Simulation summary

| formula | symmetry | case | functional | volume [Å^3/atom] | experiment |
|---|---|---|---|---|---|
| Ta4CN | P-3m1 | - | vdW-DF-C09 | 13 | - |
| Cu2InGaTe4 | I-4 | at 8 GPa | r2SCAN+SOC | 26 | - |
| HfSn3Zr4N2 | Fmmm | - | DFT (r2SCAN) | 19 | - |
| ScPd2Zn3 | P4mm | - | HSE03 | 16 | - |
| beta-MoNi4 | - | - | PET-OMAD-S (machine-learned potential) | 11 | volume 11.66 Å³/atom (diffraction) |
| ZnBi2SnO6 | R3 | - | SevenNet-0 (machine-learned potential) | 14 | - |
| chalcopyrite CuGaS2 | - | - | PET-OMAD-S (machine-learned potential) | 18 | volume 18.72 Å³/atom (diffraction) |
| ZnCN2 | R-3m | (11-20) plane strained biaxially by -1.6% | PBEsol+U | 10 | unstrained ZnCN2 (I-42d): volume 13.16 Å³/atom (293 K, diffraction) |
| W2CSi | Pmn21 | - | DFT (r2SCAN) | 13 | - |
| ScAgS2 | P-3m1 | - | DFT (r2SCAN) | 19 | - |
| Mg2Zn2STe3 | Pmm2 | +2% uniaxial strain along [100] | PET-MAD-S 1.6 (machine-learned potential) | 29 | - |
| RbPbBr3 | Pnma | - | MACE-MPA-0 (machine-learned potential) | 39 | - |
| BaTa2F6 | P-31m | - | hybrid DFT (HSE06) | 15 | - |
| orthorhombic tridymite (SiO2) | C2221 | -3% axial strain in the [001] direction | Vashishta (force field) | 14 | unstrained SiO2 (C2221): volume 15.08 Å³/atom (diffraction) |
| ZnAl2Te4 | P-42m | - | DFT-PBEsol | 30 | - |
| rutile IrO2 | - | +2% axial strain in the [100] direction | vdW-DF-cx | 11 | unstrained IrO2 (P42/mnm): volume 10.68 Å³/atom (diffraction) |
| Ag4Al3 | Immm | (001) plane strained biaxially by -1% | DFT (r2SCAN) | 16 | - |
| Cd2Zn3STe4 | R3m | - | Stillinger-Weber (force field) | 28 | - |
| La2TiNbGe2 | P-4m2 | - | AM05 | 23 | - |
| PdAl | Pmmn | - | PET-OMat-S (machine-learned potential) | 15 | - |
| CdZn3Se2Te2 | Pm | - | PET-MAD-S 1.6 (machine-learned potential) | 27 | - |
| TaB4 | P63/mmc | - | HISS+SOC | 9 | - |
| Hf3TeS2H3Br3 | Cm | - | optB88-vdW | 19 | - |
| Ru2Si | Fm-3m | - | optB88-vdW | 15 | - |